formula; symmetry; system; observed; functional; remark; average volume per atom [A^3/atom]
β-cobalt aluminide; -; +1% biaxial strain in the (111) plane; -; EAM (force field); -; 13.2
CdInGaSe2Te2; C2; -2.4% uniaxial strain along [001]; -; r²SCAN; -; 31.2
Cd₃WN₄; I4̄2m, no. 121; -; -; r²SCAN; -; 15.4
ω-iron; -; -; Fe (Im-3m): volume = 11.78 Å³/atom (298 K, diffraction); PBEsol; doubtful; 10.3
ordered Cd₀.₅Hg₀.₅Se; Cm, no. 8; -; -; r2SCAN+SOC; -; 29.1
Mg₂PbSnTe₄; Pmm2, no. 25; -; -; LDA; -; 28.6
ScZr4; I4/m; -; -; HSEsol; -; 22.8
cubic cesium hafnium bromide; -; -; -; r²SCAN; -; 36.7
CdAl₄As₄S; R3m, no. 160; -0.5% biaxial strain in the (10-10) plane; -; r²SCAN; -; 23.1
Na₂InGaSe₄; I4̄, no. 82; -; -; r2SCAN+D3(BJ)-ATM; -; 27.8
InGaS₃; Cmc2₁, no. 36; -; -; rVV10; -; 23.1
SrTiPt₂Sn; I4̄m2, no. 119; -; -; vdW-DF3-opt1; -; 21.3
HfNi2Si2; I4/mmm; -; -; HSE06; -; 13.4
Te₃SeO₈; Ama2, no. 40; -; Te3SeO8 (P-1): volume = 14.64 Å³/atom (diffraction); rVV10; -; 16.2
CsRbAu2Cl2F4; Cm; -; -; WC; -; 23.2
Hf₃Zn; Pm3̄m, no. 221; -; -; PBEsol; -; 19.2
LaPtGe₂Si; I4mm, no. 107; -; -; PBEsol; -; 19.2
Sr₂Mg₄Pt₂SnPb; Amm2, no. 38; -; -; PET-MAD-S 1.6 (machine-learned potential); -; 24.9
tantala; Pmmn, no. 59; +1% uniaxial strain along [001]; unstrained Ta2O5 (Pmmm): volume = 12.73 Å³/atom (diffraction); PBEsol; -; 13.9
Ti₂WB₂; P4/mbm, no. 127; -; -; r²SCAN; -; 11.5
InAl₂NP₂; Imm2, no. 44; -; -; PBEsol; -; 18.2
Cs₂Ca₂AsSb; P4mm, no. 99; -; -; LDA; -; 37.1
RhCd₂Zn₃; P4/mmm, no. 123; -; -; PET-OMat-S (machine-learned potential); -; 17.0
Cr₂FeAl; Pmmm, no. 47; -; -; SCAN+rVV10; doubtful; 12.5